First-principles data

Crystal	Space group	System	Method	Result	lab value
tetragonal NaMgP	P4/nmm	-	r²SCANh	computed lowest direct band-gap energy E_dir 2.804 eV	-
monoclinic Mg2Cd2STe3	Cm	-1.2% biaxial strain in the (001) plane	BEEF-vdW	computed lowest direct band-gap energy E_dir 1.151 eV	-
SrSiN2	I-42d	-	TASK	computed lowest direct band-gap energy E_dir 4.669 eV	SrSiN2 (P21/c): optical gap = 4.2 eV (roughly, at an unstated temperature)
ZnSnP2	P-4m2	at 2 GPa	DFT-HSE06	computed lowest direct band-gap energy E_dir 1.520 eV	ZnSnP2 (chalcopyrite, I-42d) at ambient pressure: band gap = 1.6 eV
tetragonal CdHgZn2Se4	I-4	-	TASK	computed lowest direct band-gap energy E_dir 1.581 eV	-
CsRb2NbSe3Te	Cm	+3% uniaxial strain along [010]	DFT-HSE06	computed lowest direct band-gap energy E_dir 2.626 eV	-
rhombohedral Ge5SSe3Te	R3m	-	DFT-HSE06	computed lowest direct band-gap energy E_dir 0.852 eV; directional harmonic mean hole mass ⟨1/mh*⟩⁻¹ 0.377 m0	-
rhombohedral In3Ga3Al2P8	R3m	-	DFT-PBEsol	computed lowest direct band-gap energy E_dir 0.892 eV	-